DFT results

hybrid DFT (HSE06) gives CrSbSe (P2_13) a theoretical largest Eg near the Fermi energy of 0.957 eV, a theoretical energy gap between occupied and unoccupied states of 0.957 eV and a largest atomic spin magnetic moment of 3.279 μ_B. DSH predicts that Mg3Cd5Te8 (Pm) has a theoretical largest Eg near the Fermi energy of 2.336 eV and a theoretical energy gap between occupied and unoccupied states of 2.336 eV. DFT (r2SCAN) gives a S_P center (next to 1 B) in InAlBP3 (P3m1) (site fraction 1/27) a theoretical largest Eg near the Fermi energy of 0.416 eV and a theoretical energy gap between occupied and unoccupied states of 0.000 eV. DD-RSH-CAM predicts that WMo3S7Te (Pm) has a theoretical largest Eg near the Fermi energy of 1.033 eV and a theoretical energy gap between occupied and unoccupied states of 1.033 eV. hybrid DFT (HSE06) gives a Br_Te center (site 1 of 3) in Cd8Se5Te3 (P3m1) (site fraction 1/9) a theoretical largest Eg near the Fermi energy of 0.696 eV and a theoretical energy gap between occupied and unoccupied states of 0.000 eV. DD-r2SCANH predicts that a neutral Se vacancy (site 1 of 3) in Cd4Zn2S3Se3 (Cm) (36-atom cell) has a theoretical largest Eg near the Fermi energy of 2.767 eV and a theoretical energy gap between occupied and unoccupied states of 2.767 eV. DFT-LDA predicts that ScIn2Al3N6 (Cm) has a theoretical largest Eg near the Fermi energy of 1.772 eV and a theoretical energy gap between occupied and unoccupied states of 1.772 eV. SCAN0 gives ZrMoO5 (C2/c) a theoretical largest Eg near the Fermi energy of 4.549 eV and a theoretical energy gap between occupied and unoccupied states of 4.549 eV. DD-r2SCANH gives a neutral S_Se center (site 2 of 3) in Ge4SSe3 (P2_1/m) (periodic cell with 32 atoms) a theoretical largest Eg near the Fermi energy of 1.503 eV and a theoretical energy gap between occupied and unoccupied states of 1.503 eV. As measured, GeS0.25Se0.75 (alloy, Pnma) has a band gap of 1.27 eV (nanostructure, diffuse reflectance). LC-ωPBE gives ScSbO4 (C2/c) a theoretical largest Eg near the Fermi energy of 10.34 eV and a theoretical energy gap between occupied and unoccupied states of 10.34 eV. hybrid DFT (HSE06) gives a C_N center (site 2 of 6) in Ga2AlN3 (P3m1) (16.7% C-doped) (remark: doubtful) a theoretical largest Eg near the Fermi energy of 1.338 eV, a total spin moment ms of the cell of 0.000 μ_B and a largest atomic spin magnetic moment of 0.000 μ_B. As measured, Ga2AlN3 (alloy, P63mc) has a band gap of 4.09 eV (film, photoluminescence peak). HSE12 gives LiCaGaN2 (P21/c) a theoretical largest Eg near the Fermi energy of 3.909 eV and a theoretical energy gap between occupied and unoccupied states of 3.909 eV. RS-DDH predicts that a Ca_Mg center in periclase (magnesium monoxide) (site fraction 1/27) has a theoretical largest Eg near the Fermi energy of 7.750 eV and a theoretical energy gap between occupied and unoccupied states of 7.750 eV. In the lab, undoped MgO (Fm-3m) shows a band gap of 7.8 eV (direct). ωB97X gives a neutral Va_Al center in YSc2AlN4 (R-3m) (periodic cell with 32 atoms) (remark: doubtful: the moment doesn't fit the electron count, so bands are partly filled on this k-mesh) a theoretical largest Eg near the Fermi energy of 0.887 eV, a theoretical energy gap between occupied and unoccupied states of 0.000 eV, a total spin moment ms of the cell of 1.75 μ_B and a largest atomic spin magnetic moment of 0.283 μ_B. DFT (PBEsol) gives Bi substituting for Sn in SrSn2Se3 (C2/m) (1 in 10) a theoretical largest Eg near the Fermi energy of 0.440 eV and a theoretical energy gap between occupied and unoccupied states of 0.000 eV. hybrid DFT (HSE06) gives Cd3Zn2S2Te3 (Imm2) a theoretical largest Eg near the Fermi energy of 1.537 eV and a theoretical energy gap between occupied and unoccupied states of 1.537 eV. r2SCAN0 gives a Ta_Mo center in InMoO4F (C2/m) (site fraction 1/4) a theoretical largest Eg near the Fermi energy of 3.252 eV, a theoretical energy gap between occupied and unoccupied states of 3.213 eV, a total spin moment ms of the cell of 1 μ_B and a largest atomic spin magnetic moment of 0.730 μ_B. SCAN+rVV10 predicts that In6Ga2P3As5 (P1) has a theoretical largest Eg near the Fermi energy of 0.252 eV and a theoretical energy gap between occupied and unoccupied states of 0.252 eV. DFT-LDA gives As substituting for Te in SrAg2Te2 (I4/mmm) (1 in 18) a theoretical largest Eg near the Fermi energy of 0.440 eV and a theoretical energy gap between occupied and unoccupied states of 0.000 eV. hybrid DFT (HSE06) gives Mg substituting for Zn in ZnO2 (Pa-3) (25% Mg) a theoretical largest Eg near the Fermi energy of 4.802 eV and a theoretical energy gap between occupied and unoccupied states of 4.802 eV. As measured, ZnO2 (Pa-3) has a band gap of 4.6 eV (nanostructure, optical absorption). GAM predicts that Be2CuGaS4 (I-42m) has a theoretical largest Eg near the Fermi energy of 2.458 eV and a theoretical energy gap between occupied and unoccupied states of 2.458 eV. PBEsol+D3 predicts that a neutral Ga vacancy in rhombohedral LaGaO3 (R-3c) (30-atom cell) has a theoretical largest Eg near the Fermi energy of 3.439 eV and a theoretical energy gap between occupied and unoccupied states of 0.000 eV. In the lab, undoped LaGaO3 (orthorhombic perovskite, Pnma) shows a band gap of 4.4 eV. hybrid DFT (HSE06) gives In5GaAs6 (P3m1) a theoretical largest Eg near the Fermi energy of 0.312 eV and a theoretical energy gap between occupied and unoccupied states of 0.312 eV. B1WC gives a Pt_Li center in LiSr2SiO4F (P2_1/m) (site fraction 1/4) a theoretical largest Eg near the Fermi energy of 2.472 eV, a theoretical energy gap between occupied and unoccupied states of 2.472 eV, a total spin moment ms of the cell of 1 μ_B and a largest atomic spin magnetic moment of 0.679 μ_B. DD-RSH-CAM gives MgBeSe2 (I-42d) a theoretical largest Eg near the Fermi energy of 4.176 eV and a theoretical energy gap between occupied and unoccupied states of 4.176 eV. hybrid DFT (HSE06) predicts that pseudolyonsite (copper(II) orthovanadate) (remark: not the ground state; doubtful) has a theoretical largest Eg near the Fermi energy of 2.583 eV. In experiments on Cu3V2O8 (P-1), the band gap is 2.18 eV (powder, diffuse reflectance). DFT (PBEsol) gives a neutral Va_Sr center in a sheet of SrO4Cl2 (periodic cell with 28 atoms) a theoretical largest Eg near the Fermi energy of 2.732 eV and a theoretical energy gap between occupied and unoccupied states of 0.000 eV. DFT (r2SCAN) predicts that K2MgC2O6 (R-3m) has a theoretical largest Eg near the Fermi energy of 4.798 eV and a theoretical energy gap between occupied and unoccupied states of 4.798 eV. hybrid DFT (HSE06) gives ZrVSi2O7 (C2) a theoretical largest Eg near the Fermi energy of 2.526 eV, a theoretical energy gap between occupied and unoccupied states of 2.526 eV and a largest atomic spin magnetic moment of 2.639 μ_B. DFT (PBEsol) predicts that In4AlP3Sb2 (I-4m2) (remark: doubtful: it relaxed to a cell whose proportions differ from the given one's by over 8%) has a theoretical largest Eg near the Fermi energy of 0.206 eV and a theoretical energy gap between occupied and unoccupied states of 0.206 eV. PBEsol+U predicts that TeO2 (tellurium(IV) oxide) (P2_12_12_1) has a theoretical largest Eg near the Fermi energy of 3.004 eV and a theoretical energy gap between occupied and unoccupied states of 3.004 eV. Experiment gives TeO2 (P41212) a band gap of 3.58 eV (powder, 295 K, diffuse reflectance). hybrid DFT (HSE06) predicts that YWN3 (R3c) has a theoretical largest Eg near the Fermi energy of 2.556 eV and a theoretical energy gap between occupied and unoccupied states of 2.556 eV.